Simulation summary

At the DFT-PBEsol level, BaAg2Ge3 [P6/mmm] shows an atomic volume of 21.6 Å³ per atom.
According to r2SCAN+SOC, orthorhombic Al3Ni2CoZr2Hf [Amm2, No. 38] (+2% equibiaxial strain in (001)) has an atomic volume of 16.0 Å³ per atom.
At the DFT-r2SCAN level, trigonal AlGa4BP6 [P3m1, No. 156] shows an atomic volume of 18.9 Å³ per atom.
At the DFT-r2SCAN level, tetragonal Ru4Nb4CN3 [I4mm, No. 107] shows an atomic volume of 12.0 Å³ per atom.
According to PET-OMat-S (machine-learned potential), Hf2ScN [P63/mmc] has an atomic volume of 17.8 Å³ per atom.
At the DFT-PBEsol level, rhombohedral InB6Sb7 [R3, No. 146] shows an atomic volume of 19.8 Å³ per atom.
At the rev-vdW-DF2 level, monoclinic Zr3Hf3S2Se10 [Cm, No. 8] shows an atomic volume of 24.6 Å³ per atom.
According to PET-OMat-S (machine-learned potential), tetragonal ordered Cd0.5Zn0.5S [P-4m2, No. 115] (-1.6% equibiaxial strain in (110)) has an atomic volume of 22.7 Å³ per atom.
According to DFT-PBEsol, YMn2P2 [I4/mmm] has an atomic volume of 13.9 Å³ per atom.
At the PET-OMat-S+D3(BJ) (machine-learned potential) level, triclinic AlGa6BN4As4 [P1, No. 1] (+3% equibiaxial strain in (001)) shows an atomic volume of 16.2 Å³ per atom.
According to DFT-r2SCAN, rhombohedral ordered PbS0.5Se0.5 [R-3m, No. 166] has an atomic volume of 28.0 Å³ per atom.
At the SG4 level, tetragonal Al2Te3 [I41md, No. 109] (+2.4% uniaxial deformation along [110]) shows an atomic volume of 34.3 Å³ per atom.
According to r2SCAN+D3(BJ), monoclinic In4Sc2Te3S5 [Pm, No. 6] has an atomic volume of 27.7 Å³ per atom.
According to SevenNet-l3i5+D3(BJ) (machine-learned potential), Sc2CI2 [R-3m] (started as C2/m) has an atomic volume of 22.1 Å³ per atom.
According to DFT-PBEsol, CrRh2Te4 [C2/m] (-2% biaxial strain in the (100) plane) has an atomic volume of 21.3 Å³ per atom.
Experimentally, unstrained W (Im-3m) has a volume of 15.85 Å³/atom (298 K, diffraction). According to DFT-r2SCAN, bcc W (-0.5% uniaxial deformation along [110]) has an atomic volume of 15.9 Å³ per atom.
According to mBEEF, EuAgTeF [P4/nmm] (+3% uniaxial strain along [110]) has an atomic volume of 22.7 Å³ per atom.
At the DFT-PBEsol level, hexagonal CsClF2 [P63/mmc, No. 194] shows an atomic volume of 29.4 Å³ per atom.
According to DFT-r2SCAN, InAl3N2As2 [Cmm2] (remark: doubtful: it relaxed to a cell whose proportions differ from the given one's by over 8%) has an atomic volume of 16.9 Å³ per atom.
According to DFT-r2SCAN, monoclinic NaO2I [C2/c, No. 15] has an atomic volume of 16.5 Å³ per atom.
According to MACE-MPA-0 (machine-learned potential), In5P2As2Sb [C2] has an atomic volume of 29.4 Å³ per atom.
According to GFN1-xTB (tight binding), SiGe4 [R-3m] has an atomic volume of 23.8 Å³ per atom.
At the MACE-MPA-0 (machine-learned potential) level, monoclinic FeMo5 [C2/m, No. 12] shows an atomic volume of 15.1 Å³ per atom.
According to DFT-HSE06, trigonal Cd3SnSTe3 [P3m1, No. 156] has an atomic volume of 34.0 Å³ per atom.